First-principles data

Al4P3As (space group Amm2, orthorhombic), ε_biax = -2.4% in the (001) plane by DFT-LDA (remark: without LO-TO splitting) -> highest phonon wavenumber at q = 0 (without LO–TO splitting) 446 cm-1
Zn3V (space group Pm-3m, cubic), ε_biax = -4.5% in the (001) plane by DFT (r2SCAN) -> cell volume per atom 12.8 Å^3/atom; vs lab value: unstrained Zn3V (Pm-3m): volume 14.24 Å³/atom (diffraction)
ScB4N5 (space group R3m, rhombohedral) by MACE-MPA-0 (machine-learned potential) -> cell volume per atom 7.4 Å^3/atom
KLiSnN2 (space group P-4m2), -1% biaxial strain in the (100) plane by GW (G₀W₀@PBEsol) -> calculated band gap 1.34 eV
Y2O2Te (space group I4/mmm, tetragonal) by DFT (PBEsol) -> cell volume per atom 18.6 Å^3/atom
Fe2Mn (space group P-3m1, trigonal), ε_biax = -1.5% in the (10-10) plane by revTPSS -> net spin moment 1.77 μB per atom
NiCo8Nb2Ta (space group Pmm2, orthorhombic) by DFT (PBE) -> net spin moment 0.30 μB per atom
Pb2SSe (space group R-3m, rhombohedral) by DFT (PBE) -> bulk modulus K 50 GPa
CaF2 (space group Fm-3m), -0.5% biaxial strain in the (111) plane by DFT (PBE) -> hole effective mass (harmonic mean over directions) 1.842 m0, total energy per atom referenced to zero strain 0.267 meV atom⁻¹, average of the two in-plane principal stresses (tension taken as positive) -0.615 GPa
AlNa3SiSe (space group Ima2, orthorhombic) by SevenNet-0+D3(BJ) (machine-learned potential) -> isotropic shear modulus μ (Hill approximation) 9.72 GPa, Hill-averaged Young's modulus 26.14 GPa, isotropic Poisson ratio (VRH) 0.344, polycrystalline longitudinal sound velocity 4.182 km s⁻¹, transverse elastic wave velocity in the polycrystal 2.038 km s⁻¹, Debye temperature from elastic wave velocities 236.3 K
Ni3Pt3Fe2 (space group P-4m2, tetragonal), ε_biax = -3% in the (001) plane by EAM (force field) -> cell volume per atom 12.0 Å^3/atom
AlKSiO4 (space group P31c, trigonal), ε_biax = -2% in the (0001) plane by GLLB-SC -> conduction-band effective mass 0.54 m0
TlZnScC2 (space group P-4m2, tetragonal), under 15 GPa pressure by DFT (PBE) -> cell volume per atom 14.6 Å^3/atom
AgRh3B4 (space group Pmm2, orthorhombic), +1.5% [001] uniaxial strain by DFT (PBE) -> lattice parameter c 6.403 Å, density 8.904 g/cm³, mean nearest-neighbour (NN) spacing 2.063 Å, smallest first-neighbour distance of silver 2.373 Å, longest Ag bond length in the first coordination shell 2.410 Å
TiZrHfN3 (space group P3m1, trigonal) by optB88-vdW -> average DOS within approximately ±0.2 eV of the Fermi level 0.354 states/eV per atom
LaSi2TaO8 (space group I-4m2) by DFT (PBE) -> cell volume per atom 12.2 Å^3/atom